DFT results

Compound	Space group	System	Method	Remark	Result	experiment
(001) ZnTa2O6 surface	No. 5	5.8 Å film	PBEsol	-	average nearest-neighbor distance 1.851 Å; film thickness measured between the outermost atomic centers 5.769 Å; minimum distance between any two atoms 1.781 Å	-
K2TiF6	P-3m1	-	r²SCAN	-	unit-cell edge length a 5.700 Å; c-axis length 4.603 Å; density 3.077 g/cm^3; average nearest-neighbor distance 2.076 Å; average distance between K and its 12 nearest neighbours 2.877 Å	a = 5.71, c = 4.65 Å (trigonal), density = 3.012 g/cm³ (trigonal, 288 K)
(001) K2NiF4-type Sr2FeO4 surface	-	18.7 Å film	PET-OMat-S (machine-learned potential)	-	specific surface energy 0.52 J/m^2	-
In4AsSb2P	Pm	-	LDA	-	bulk modulus B0 53 GPa	-
WZr3Se8	Pmm2	-	GFN1-xTB (tight binding)	doubtful: it relaxed to a cell whose proportions differ from the given one's by over 8%	electronic density of states near the Fermi level (within about 0.4 eV) 0.610 states/eV per atom; maximum zone-centre vibrational frequency of the computational cell 253.3 cm⁻¹	-
TaVN2	P3	neutral Ta-on-V antisite (site 1 of 3), 36-atom cell	TPSS	doubtful	electronic density of states near the Fermi level (within about 0.4 eV) 0.277 states/eV per atom	-
cristobalite-type BAsO4	I-4	(100) surface, 6.9 Å film	r²SCAN	-	EA 3.36 eV	-
Cu2TlTe2	No. 139	-	r²SCAN	-	unit-cell edge length a 4.011 Å; c-axis length 15.53 Å	c = 15.21 Å (single crystal, single-crystal X-ray diffraction)
(10-10) wurtzite ZnTe surface	-	14.8 Å film	rev-vdW-DF2	-	EA 3.72 eV	ZnTe (zincblende, F-43m): electron affinity = 3.53 eV
AlTaCSi	R3m	(11-20) surface, 7.6 Å film	r²SCAN	-	specific surface energy 1.82 J/m^2	-
(11-20) wurtzite MgTe surface	No. 186	6.8 Å film	PW91	-	IP 5.75 eV	-
Hf4CN3	No. 65	zirconium at the hafnium position (next to 2 C and 4 N), 25% Zr	r²SCAN	-	unit-cell edge length a 6.458 Å; unit-cell parameter b 9.121 Å; c-axis length 3.226 Å; avg. dopant–NN distance (6 neighbors) 2.306 Å	-
SiO2	-	(110)-cut slab, about 12 Å thick, with S for the outermost O	HSE06@PBE	-	calculated E_gap 4.35 eV	-
TaS2	-	neutral S-on-Ta antisite in a sheet, 36-atom cell, S-rich	MACE-MPA-0 (machine-learned potential)	-	formation energy E_f 1.31 eV	-
GeSi2N4	No. 9	neutral vacant silicon site (site 1 of 2), 28-atom cell	PBEsol	doubtful	maximum atom-resolved spin moment 0.269 Bohr magnetons	-
(100) Co2NiSi6 surface	No. 71	3.8 Å film	PBE	-	work function φ 4.70 eV	-